{"compound": "Sn2AgSe3", "space_group": "C2/m", "system": "Immm ordered phase", "method": "r²SCAN", "average volume per atom [Å3/atom]": 24.4}
{"compound": "Au5CaSi2", "space_group": "Immm", "system": "+0.5% strain applied along the [010] axis", "method": "HSE", "average volume per atom [Å3/atom]": 19.1}
{"compound": "Zn2Ba", "space_group": "Imma", "method": "r2SCAN+rVV10", "average volume per atom [Å3/atom]": 25.0}
{"compound": "ZrNbB2", "space_group": "Amm2", "method": "OFR2", "average volume per atom [Å3/atom]": 12.3}
{"compound": "Cu7Ni2", "space_group": "P-31m", "method": "HSE", "average volume per atom [Å3/atom]": 11.5}
{"compound": "W", "space_group": "Cccm", "method": "GFN1-xTB (tight binding)", "average volume per atom [Å3/atom]": 17.4, "experiment": "W (Im-3m): volume 15.85 Å³/atom (diffraction)"}
{"compound": "Zn6Au2CuTa3", "space_group": "Cmmm", "method": "rMS-RPBEl", "average volume per atom [Å3/atom]": 15.2}
{"compound": "AlGaMgSe2TeS", "space_group": "P1", "system": "P1-ordered, unlike-pair fraction 67%", "method": "GGA-PBEsol", "average volume per atom [Å3/atom]": 25.8}
{"compound": "MnFeSn", "space_group": "Pnma", "system": "-3.6% biaxial strain in the (001) plane", "method": "MACE-MPA-0 (machine-learned potential)", "average volume per atom [Å3/atom]": 15.1}
{"compound": "Mg4SSe2Te", "space_group": "I-42m", "method": "AM05", "average volume per atom [Å3/atom]": 27.6}
{"compound": "C7H5IO2", "space_group": "P21", "method": "r2SCAN+rVV10", "average volume per atom [Å3/atom]": 11.5, "experiment": "volume 11.98 Å³/atom (153 K, diffraction)"}
{"compound": "AgYBa2O4", "space_group": "P4/mmm", "method": "rSCAN", "average volume per atom [Å3/atom]": 20.1}